{"compound": "SnSiGe₂O₈", "space_group": "C2/m, No. 12", "system": "C2/m chemical order, 67% hetero-pairs", "method": "RPBE", "remark": "doubtful: it includes the strain energy of another functional's geometry", "energy relative to the P-1 order [meV/atom]": -15.15}
{"compound": "SiC", "space_group": "P3m1, No. 156", "system": "-1.2% biaxial strain parallel to (101̄0)", "method": "PBEsol", "volume [Å³/atom]": 10.1, "measured": "unstrained SiC (51-layer polytype, R3m): volume = 10.34 Å³/atom (diffraction)"}